First-principles data

r²SCAN run on Ti3IrRh2 [P4/mmm] finished: cell parameter a = 2.941 Å, unit-cell edge length c = 10.24 Å, ρ = 10.15 g/cm^3, average nearest-neighbor distance = 2.678 Å, shortest nearest-neighbor distance = 2.666 Å
r²SCAN run on TaTi7C4 [R3m], niobium on the tantalum site (NbTa), substitution level 1/4 finished: cell parameter a = 6.117 Å, unit-cell edge length c = 14.93 Å, average bond length at the dopant site (3 nearest neighbors) = 2.155 Å, volume change per atom = 0.087 %
GGA-PBEsol run on InRhGd4 [F-43m] finished: cell parameter a = 13.56 Å; vs experimental value: a = 13.707 Å (X-ray diffraction)
r²SCAN run on InZnAuBa [R3m], germanium on the indium site (GeIn), substitution level 1/8 finished: cell parameter a = 4.572 Å, unit-cell edge length c = 18.23 Å, average bond length at the dopant site (6 nearest neighbors) = 2.857 Å, volume change per atom = -1.213 %
r²SCAN run on Hf6PtAl2 [P-62m], Ge substituting for Al, 1 in 6 finished: cell parameter a = 7.886 Å, unit-cell edge length c = 3.351 Å, average bond length at the dopant site (9 nearest neighbors) = 2.901 Å, volume change per atom = -0.425 %
r²SCAN run on AgAlO2 [P63/mmc], Cu substituting for Ag, 1 in 8 finished: cell parameter a = 2.875 Å, unit-cell edge length c = 12.14 Å, average bond length at the dopant site (2 nearest neighbors) = 1.950 Å, volume change per atom = -1.274 %
HSE06+D3 run on ZnBeI4 [I222], indium on the zinc site (InZn), substitution level 1/8 finished: cell parameter a = 6.292 Å, unit-cell parameter b = 6.528 Å, unit-cell edge length c = 11.62 Å, average bond length at the dopant site (4 nearest neighbors) = 2.938 Å, volume change per atom = 1.371 %
r²SCAN run on GaZn3Hf2 [Fmmm], magnesium on the zinc site (MgZn) (site 2 of 2), substitution level 1/18 finished: cell parameter a = 6.315 Å, unit-cell parameter b = 8.560 Å, unit-cell edge length c = 14.82 Å, average bond length at the dopant site (3 nearest neighbors) = 2.502 Å, volume change per atom = 0.978 %
r²SCAN run on NiIrSr2 [R3m], ruthenium on the iridium site (RuIr), substitution level 1/7 finished: cell parameter a = 4.177 Å, unit-cell edge length c = 24.32 Å, average bond length at the dopant site (3 nearest neighbors) = 2.350 Å, volume change per atom = -0.361 %
HSE run on BeCdSe2 [Pmc21] finished: cell parameter a = 3.898 Å, unit-cell parameter b = 7.012 Å, unit-cell edge length c = 6.541 Å, ρ = 5.189 g/cm^3, average nearest-neighbor distance = 2.344 Å, shortest nearest-neighbor distance = 2.224 Å
r²SCAN run on SnLa4Sb2 [I-42d], germanium on the tin site (GeSn), substitution level 1/4 finished: cell parameter a = 9.710 Å, unit-cell edge length c = 9.766 Å, average bond length at the dopant site (8 nearest neighbors) = 3.287 Å, volume change per atom = -1.087 %
r²SCAN run on InMgLi2 [Fm-3m] finished: cell parameter a = 6.674 Å, ρ = 3.418 g/cm^3, average nearest-neighbor distance = 2.890 Å, shortest nearest-neighbor distance = 2.890 Å